Simulation summary

With RPBE, we obtain for InNaTe$_2$(100) (I4/mcm) (remark: relaxed again to a volume 11% larger than its try's) an E$_{ads}$(C) from RPBE of 4.80 eV.
With HSE06, we obtain for Ca3SbBO3 (P63/mmc) a theoretical band gap of 2.9 eV.
With r2SCAN+rVV10, we obtain for BiCeSrBaO$_6$ (P$\bar{1}$) a bulk modulus of 121 GPa.
Calculations on Al$_6$La$_4$O$_{15}$ (C2/c) with PBEsol ΔSCF, scaled to measurement yield an estimated lowest 4f→5d absorption energy of Ce³⁺ of 3.82 eV.
With the study of adsorption in HSE06+D4 (starting from r2SCAN's structures), we obtain for the (001) surface of BaGa2O4 (P21) a HSE06-D4 E$_{ad}$ of F of 0.001 eV.
Calculations on WC-type HfS with r2SCAN yield an enthalpy of formation of -1.7 eV per atom.
Calculations on Ir$_2$Y$_6$O (P2$_1$/c) with r2SCAN (remark: the magnetic order is undecided) yield a magnetization M of 0.0 μ_B/atom.
Calculations on Mg$_2$Si$_2$As$_3$P (C2) with G0W0 from r2SCAN (with r2SCAN's spin-orbit coupling added) yield a theoretical smallest direct gap from G0W0 with spin-orbit coupling of 2.11 eV and a lowest direct bandgap relative to the fundamental bandgap (one-shot GW with spin-orbit interaction) of 0.00 eV.